| Compound | Symmetry | Case | Theory | Remark | Result | measured |
|---|---|---|---|---|---|---|
| monoclinic ordered InSe0.625S0.375 | No. 6 | - | HSE06@PBE | - | calculated band gap 1.18 eV | - |
| IrVO3 | R3c | - | PBE | not the ground state | volume 10.7 Å³ per atom | - |
| alpha-MgCl2 | No. 166 | +2.4% biaxial strain in the (0001) plane, other dimensions held | MACE-MPA-0+D3(BJ) (machine-learned potential) | - | lowest optical phonon at the zone centre (negative if imaginary) 149.3 cm⁻¹ | - |
| monoclinic Pd3AgCu2Sn2 | No. 6 | +1.6% biaxial strain in the (001) plane, other dimensions held | MACE-MPA-0 (machine-learned potential) | - | energy relative to the unstrained cell 5.478 meV/atom; mean in-plane stress, positive in tension 3.181 GPa | - |
| rhombohedral ordered HgS0.5Se0.5 | No. 166 | - | LDA | - | volume 21.1 Å³ per atom | - |
| Ti2GaC MAX phase | - | - | PBE | - | volume 13.8 Å³ per atom | - |
| cubic W2CoGa | No. 225 | - | PW91 | - | density of states within about 0.2 eV of the Fermi level 0.921 states/eV per atom; mean Fermi velocity 3.435 10⁵ m/s; spin polarisation near the Fermi level -46.62 %; largest spin moment on one atom 1.132 μB | - |
| Li4Fe3CoO8 | C2/m | - | PBE+U | - | volume 9.1 Å³ per atom | - |
| GeC | P3m1 | -3% biaxial strain in the (0001) plane | GFN1-xTB (tight binding) | - | electron effective mass 0.35 electron masses | - |
| cubic SrZn2 | No. 227 | - | PBEsol | - | density of states within about 0.2 eV of the Fermi level 0.700 states/eV per atom | - |
| SrTl | Pm-3m | +2.4% biaxial strain in the (001) plane | MACE-MPA-0 (machine-learned potential) | - | lowest optical phonon at the zone centre (negative if imaginary) 76.35 cm⁻¹ | - |
| monoclinic ScGaAl2N4 | No. 6 | +1.5% biaxial strain in the (010) plane | r2SCAN | - | volume 11.8 Å³ per atom | - |
| orthorhombic Mg3Cd3Zn2O8 | No. 25 | - | PBE | - | hole mass (harmonic mean over directions) 2.443 m_e | - |
| cubic InSb | No. 216 | on the lattice of GaSb | MACE-MPA-0 (machine-learned potential) | - | shear modulus (Hill average) 9.91 GPa; Young's modulus (Hill average) 28.70 GPa; elastic constant C11 94.97 GPa; elastic constant C12 88.75 GPa; elastic constant C44 20.42 GPa; Poisson's ratio (Hill average) 0.447 | unstrained InSb (F-43m): shear modulus 22.1 GPa (isotropic average of measured elastic constants), C11 67 GPa (single crystal, 298 K), C12 36.6 GPa (single crystal), Poisson's ratio 0.298 (isotropic average of measured elastic constants); unstrained InSb (zincblende, F-43m): Young's modulus 61.9 GPa (isotropic polycrystal average), C44 30.19 GPa (single crystal, 298 K, adiabatic) |
| monoclinic ordered Ta0.5Nb0.5C | No. 8 | on the lattice of TaNbN2 | PBE | - | mean distance to the nearest neighbour 2.230 Å; mean distance from the C site to its 6 nearest neighbours 2.237 Å | - |
| tetragonal LaYCu2Sb4 | No. 99 | - | PBEsol | - | lattice constant a 4.291 Å; lattice constant c 9.977 Å; density 7.611 g/cm³; mean distance to the nearest neighbour 2.871 Å; shortest distance from Cu to its first shell of neighbours 2.635 Å; longest distance from Cu to its first shell of neighbours 2.636 Å | - |
| Pt2AuAg | P2/m | - | PBEsol | - | shortest distance from Au to its first shell of neighbours 2.785 Å; longest distance from Au to its first shell of neighbours 2.841 Å | - |
| half-Heusler NiScSb | F-43m | - | PBEsol | - | density 6.840 g/cm³; mean distance to the nearest neighbour 2.610 Å; lattice constant a 6.027 Å; mean distance from the Sc site to its 4 nearest neighbours 2.610 Å | a = 6.065 Å (MgAgAs type (half-Heusler)) |
| sarcopside-type Ni3P2O8 | - | +2% uniaxial strain along [010] | PBEsol | - | lattice constant a 5.745 Å; lattice constant b 4.757 Å; lattice constant c 9.992 Å; density 4.452 g/cm³; mean distance to the nearest neighbour 1.661 Å; shortest distance from Ni to its first shell of neighbours 1.987 Å | Ni3P2O8 (P21/c): a = 5.831, b = 4.698, c = 10.11 Å (powder X-ray Rietveld refinement, on the paper's own axes) |
| natrite (Na2CO3) | - | -1.5% biaxial strain in the (001) plane | PET-OMAD-S (machine-learned potential) | - | energy relative to the unstrained cell 1.907 meV/atom; mean in-plane stress, positive in tension -1.764 GPa | - |
| Ge5C3 | P-43m | +2% uniaxial strain along [001] | r2SCAN | - | energy relative to the unstrained cell 3.601 meV/atom; uniaxial stress, positive in tension 4.180 GPa | - |
| HfSnS4 | P21/m | - | PET-OMat-S (machine-learned potential) | without LO-TO splitting | highest zone-center phonon 326 cm⁻¹ | - |
| rhombohedral Al6P5As | No. 146 | - | HSE06@PBE | - | calculated band gap 2.61 eV | - |
| SiSn | P3m1 | - | HSE06 | - | calculated band gap 0.80 eV | - |
| cubic LiIrAl2 | No. 225 | - | SCAN | - | density of states within about 0.2 eV of the Fermi level 0.364 states/eV per atom; mean Fermi velocity 8.269 10⁵ m/s | - |
| tetragonal Ca2HfZrO6 | No. 123 | - | HSE06@PBE | - | calculated smallest direct gap 5.681 eV | - |
| trigonal MgSiN2 | No. 156 | - | PBEsol | - | elastic constant C33 324.1 GPa; elastic constant C44 58.00 GPa; Poisson's ratio (Hill average) 0.279; longitudinal speed of sound in a polycrystal 9.351 km/s; transverse speed of sound in a polycrystal 5.181 km/s; elastic Debye temperature 775.7 K | MgSiN2 (Pna21): Poisson's ratio 0.237 (ceramic), longitudinal speed of sound 10.33 km/s (polycrystal), transverse speed of sound 5.99 km/s (polycrystal), Debye temperature 900 K (polycrystal, from elastic constants) |
| monoclinic Pt3NiGe2Si2 | No. 6 | - | PBEsol | - | shortest distance from Ge to its first shell of neighbours 2.421 Å; longest distance from Ge to its first shell of neighbours 2.816 Å | - |
| ScTlSe2 | R-3m | on the lattice of ErTlSe2 | PBEsol | - | calculated band gap 0.47 eV | - |
| trigonal W3MoS3Se5 | No. 156 | -2.4% biaxial strain in the (0001) plane | PBE+D3(BJ) | - | volume 18.1 Å³ per atom | - |
| monoclinic In2Au2O3Se3 | No. 5 | - | PBEsol | - | calculated band gap 0.20 eV | - |
| trigonal WMoS2Se2 | No. 156 | +1.5% biaxial strain in the (0001) plane, other dimensions held | PBE+D3(BJ) | doubtful | electron effective mass 0.62 electron masses | - |